First-principles data

DFT (r2SCAN) run on BaMn2Al9 (space group P6/mmm) (remark: doubtful) finished: formation energy per atom = -0.23 eV/atom
r²SCAN+rVV10 run on NiPtAl (space group Pnma) (remark: doubtful: it includes the strain energy of another functional's geometry) finished: formation energy per atom = -0.76 eV/atom
DFT (PBEsol) run on BaCaWO3F4 (space group Cc) finished: formation energy per atom = -3.20 eV/atom
DFT (r2SCAN) run on HgCd4S4Se (space group Cm) finished: formation energy per atom = -0.69 eV/atom
hybrid DFT (HSE06) run on Ta4Mo2C5 (space group C2) (remark: doubtful: it includes the strain energy of another functional's geometry) finished: formation energy per atom = -0.52 eV/atom
BEEF-vdW run on InBaLiCl6 (space group P312) (remark: doubtful: it includes the strain energy of another functional's geometry) finished: formation energy per atom = -1.90 eV/atom
optB88-vdW run on AuIr2Y3Mg3 (space group P-62m) (remark: doubtful: it includes the strain energy of another functional's geometry) finished: formation energy per atom = -0.72 eV/atom
hybrid DFT (HSE06) run on Ru5ZrSc4 (space group P4/mmm) (remark: doubtful: it includes the strain energy of another functional's geometry) finished: formation energy per atom = -0.76 eV/atom
DFT (r2SCAN) run on LiCsTeCl6 (space group P312) finished: formation energy per atom = -1.40 eV/atom
optPBE-vdW run on Ga3NiRu2Zr3 (space group P-62m) (remark: doubtful: it includes the strain energy of another functional's geometry) finished: formation energy per atom = -0.61 eV/atom
r²SCAN+rVV10 run on Zn3Ca2Sr (space group P4/mmm) finished: formation energy per atom = -0.19 eV/atom
rev-vdW-DF2 run on NiCu2Co2 (space group C2/m) (remark: doubtful: it includes the strain energy of another functional's geometry) finished: formation energy per atom = 0.11 eV/atom
hybrid DFT (HSE06) run on BaTiRhP2 (space group I-4m2) (remark: doubtful: it includes the strain energy of another functional's geometry) finished: formation energy per atom = -1.23 eV/atom
DFT (r2SCAN) run on GaGe2Sb (space group I-42d) finished: formation energy per atom = -0.01 eV/atom
optB86b-vdW run on SbAs2Se6 (space group C2/c) (remark: doubtful: it includes the strain energy of another functional's geometry) finished: formation energy per atom = -0.05 eV/atom
TPSS run on MgCdZn4O6 (space group Cmmm) (remark: doubtful: it includes the strain energy of another functional's geometry) finished: formation energy per atom = -1.50 eV/atom
DFT (r2SCAN) run on RhMoZr6 (space group I4/mmm) finished: formation energy per atom = -0.21 eV/atom
hybrid DFT (HSE06) run on Ti2Ge (space group P4/nmm) (remark: doubtful: it includes the strain energy of another functional's geometry) finished: formation energy per atom = -0.63 eV/atom
vdW-DF-C09 run on Sn4NiIr (space group P4/mmm) (remark: doubtful: it includes the strain energy of another functional's geometry) finished: formation energy per atom = -0.15 eV/atom
SevenNet-0 (machine-learned potential) run on γ-caesium lead triiodide (space group Pnma) finished: formation energy per atom = -1.20 eV/atom [measured: formation enthalpy -538.9 kJ/mol, or -1.117 eV/atom (solution calorimetry in DMSO)]
MS0 run on V2SrBa2O8 (space group R-3m) (remark: doubtful: it includes the strain energy of another functional's geometry) finished: formation energy per atom = -3.05 eV/atom
PET-OMat-S (machine-learned potential) run on Ni2Mo (space group P6/mmm) finished: formation energy per atom = -0.06 eV/atom
r²SCAN+SOC run on Ti3Sc5N8 (space group R-3m) finished: formation energy per atom = -2.11 eV/atom
rVV10 run on In4Se3S (space group Pm), 2D sheet, 1 layer thick finished: formation energy per atom = -0.44 eV/atom